rock-salt ZrN [Fm-3m], +1.5% uniaxial strain along [111] by DFT-PBEsol -> density of states within about 0.2 eV of the Fermi level 0.327 states/eV per atom, mean Fermi velocity 10.13 10⁵ m/s, Drude plasma energy (mean over directions) 8.782 eV, Drude plasma energy (in the basal plane) 8.780 eV, Drude plasma energy (along c) 8.786 eV, resistivity times mean free path, ρλ (mean over directions) 6.711 10⁻¹⁶ Ω m² [experiment: ZrN (Fm-3m): plasma energy 8.07 eV (at room temperature, by spectroscopic ellipsometry, on an epitaxial film), plasma energy 7.66 eV (film, 295 K, Drude-Lorentz fit to published optical spectra)]
MgY2HfO6 [R-3] by TASK -> mean electron effective mass 1.84 electron masses
Li3SbS4 [P-43m], +0.5% biaxial strain in the (001) plane by DFT-r2SCAN -> density 2.585 g/cm³, mean distance to the nearest neighbour 2.386 Å, shortest distance from Sb to its first shell of neighbours 2.355 Å, longest distance from Sb to its first shell of neighbours 2.355 Å, strain normal to the (001) plane -0.573 %
Sr₃Bi₂O₈ [#166] by DFT-HSE06 -> formation energy -1.74 eV per atom
Ag₂HgGeTe₄ [#121] by DFT-r2SCAN -> volume 32.3 Å³ per atom
La₂ZnPtO₆ [#148] by DFT-HSE06 -> volume 12.5 Å³ per atom
Ga3Al2As4Sb [Imm2] by WC -> calculated band gap 0.48 eV
ordered Cd₀.₈Hg₀.₂S₀.₂Te₀.₈ [#160] by DFT (LDA) -> formation energy -0.35 eV per atom